First-principles data

Crystal, Space group, Case, experiment, Theory, Remark, Result
CdTe, P3m1, "neutral Cd-on-Te antisite, 36-atom cell", "undoped CdTe (phase not stated): band gap 1.44 eV (298 K, one of two phases listed, phase not identified)", PBE, -, computed widest DOS gap near the Fermi level EF 0.887 eV; computed occupied-unoccupied gap 0.000 eV
Sn2Ge3SiN8, #8, "neutral vacant N site (site 5 of 6), 28-atom cell", -, PBEsol, -, computed widest DOS gap near the Fermi level EF 0.272 eV; computed occupied-unoccupied gap 0.000 eV
AlGa5P2As4, #146, -, -, HSE06@PBE, -, computed widest DOS gap near the Fermi level EF 1.637 eV; computed occupied-unoccupied gap 1.637 eV
Li4H3ZnN3, #44, "Ga-on-Zn substitution, 1 in 4", -, PBEsol, -, computed widest DOS gap near the Fermi level EF 1.703 eV; computed occupied-unoccupied gap 0.000 eV
PtSnS4, #10, -, -, HSE06, -, computed widest DOS gap near the Fermi level EF 1.346 eV; computed occupied-unoccupied gap 1.346 eV
HfSiC2, P3m1, "neutral C vacancy (site 2 of 6), 36-atom cell", -, HSE06, -, computed widest DOS gap near the Fermi level EF 1.006 eV; computed occupied-unoccupied gap 0.000 eV
w-boron nitride, -, -, "BN (hexagonal, P63/mmc): band gap 6.4 eV (approximate)", HSE06@PBE, -, computed widest DOS gap near the Fermi level EF 6.598 eV; computed occupied-unoccupied gap 6.598 eV
Pb2CdI6, P3m1, -, -, HSEsol, -, computed widest DOS gap near the Fermi level EF 2.691 eV; computed occupied-unoccupied gap 2.691 eV
Al5GaP2As3Sb, Cm, -, -, mBJ, -, computed widest DOS gap near the Fermi level EF 1.552 eV; computed occupied-unoccupied gap 1.552 eV
MgGaAlO4, #160, "neutral vacant O site (next to 3 Ga), 28-atom cell", -, RPBE+D3, -, computed widest DOS gap near the Fermi level EF 2.329 eV; computed occupied-unoccupied gap 2.329 eV
calcite-type aluminium orthoborate, #167, -, -, r2SCANh, -, computed widest DOS gap near the Fermi level EF 7.850 eV; computed occupied-unoccupied gap 7.850 eV
InAl3O6, R3, "neutral Li interstitial, 40-atom cell", -, PBEsol, -, computed widest DOS gap near the Fermi level EF 3.207 eV; computed occupied-unoccupied gap 0.000 eV
CdSrPI, #25, "Hg-on-Cd substitution, 1 in 8", -, HSE06@PBE, -, computed widest DOS gap near the Fermi level EF 1.755 eV; computed occupied-unoccupied gap 1.755 eV
SnGeO4, #65, "Sb-on-Ge substitution, 1 in 4", -, PBEsol+D3(BJ)-ATM, -, computed widest DOS gap near the Fermi level EF 0.496 eV; computed occupied-unoccupied gap 0.000 eV
Ga3AlP4, #111, under +2.4% of biaxial strain in the (001) plane, -, PBEsol, -, computed widest DOS gap near the Fermi level EF 1.130 eV; computed occupied-unoccupied gap 1.130 eV
SnSiC2, #186, -, -, r2SCAN+rVV10, -, computed widest DOS gap near the Fermi level EF 1.358 eV; computed occupied-unoccupied gap 1.358 eV
InSc3Y2N6, #8, -, -, BLYP, -, computed widest DOS gap near the Fermi level EF 0.754 eV; computed occupied-unoccupied gap 0.754 eV
Tl3ClBr2, #187, "Pb-on-Tl substitution (next to 6 Br), under -2.4% of biaxial strain in the (0001) plane (on the ordered crystal's own axes), 1 in 12", -, PBE, -, computed widest DOS gap near the Fermi level EF 2.120 eV; computed occupied-unoccupied gap 0.000 eV
CsNiCl3 (caesium nickel chloride), #194, "Cu-on-Ni substitution, 12.5% Cu", "undoped CsNiCl3 (P63/mmc): optical gap 3.51 eV (powder, diffuse reflectance)", PBE, doubtful, computed widest DOS gap near the Fermi level EF 0.681 eV
Cs2Na2TeS, P4mm, "neutral S vacancy, 24-atom cell", -, LAK, -, computed widest DOS gap near the Fermi level EF 1.603 eV; computed occupied-unoccupied gap 0.882 eV
ZnMgO2, #156, "neutral O interstitial, 36-atom cell", "ZnMgO2 (alloy, P63mc): band gap 4.5 eV (film)", PBE, -, computed widest DOS gap near the Fermi level EF 1.867 eV; computed occupied-unoccupied gap 1.867 eV
NbTaLi2O6, #146, "neutral vacant Nb site, 40-atom cell", -, HSEsol, -, computed widest DOS gap near the Fermi level EF 1.616 eV; computed occupied-unoccupied gap 0.000 eV; net spin magnetic moment per cell 5 μ_B; maximum site-projected spin moment 0.932 μ_B
wurtzite aluminium nitride, #186, under +2.4% of biaxial strain in the (0001) plane, unstrained AlN (P63mc): band gap 6.3 eV (direct), HSE06@PBE, -, computed widest DOS gap near the Fermi level EF 5.016 eV; computed occupied-unoccupied gap 5.016 eV
B1 rubidium chloride, -, "neutral vacant Cl site, 32-atom cell", undoped RbCl (Fm-3m): band gap 8.3 eV, HSE06, -, computed widest DOS gap near the Fermi level EF 4.910 eV; computed occupied-unoccupied gap 0.541 eV; maximum site-projected spin moment 0.011 μ_B
Al2Ga2SbAs3, #42, "Cd-on-Al substitution, 1 in 8", -, PBEsol, -, computed widest DOS gap near the Fermi level EF 0.451 eV; computed occupied-unoccupied gap 0.000 eV
Ti2LaKO6, #38, -, -, RPBE, -, computed widest DOS gap near the Fermi level EF 2.177 eV; computed occupied-unoccupied gap 2.177 eV
zinc-blende InAs, F-43m, "neutral As vacancy, 32-atom cell", undoped InAs (F-43m): band gap 0.35 eV (298 K), PBE, -, computed widest DOS gap near the Fermi level EF 0.401 eV; computed occupied-unoccupied gap 0.000 eV
TaLaBa2O6, #12, -, -, SCAN, -, computed widest DOS gap near the Fermi level EF 4.114 eV; computed occupied-unoccupied gap 4.114 eV
InSc5N6, #65, -, -, mBJ, -, computed widest DOS gap near the Fermi level EF 1.240 eV; computed occupied-unoccupied gap 1.240 eV
Zn3MgTe4, #215, -, "Zn3MgTe4 (alloy, F-43m): band gap 2.4 eV (UV-vis-NIR transmittance)", HSE06, -, computed widest DOS gap near the Fermi level EF 2.129 eV; computed occupied-unoccupied gap 2.129 eV
GaInAl2O6, #146, -, -, HSE06@PBE, -, computed widest DOS gap near the Fermi level EF 4.854 eV; computed occupied-unoccupied gap 4.854 eV
LaYO3 (lanthanum yttriate), #1, "neutral vacant O site (site 1 of 9), 30-atom cell", -, PBE, -, computed widest DOS gap near the Fermi level EF 2.758 eV; computed occupied-unoccupied gap 0.399 eV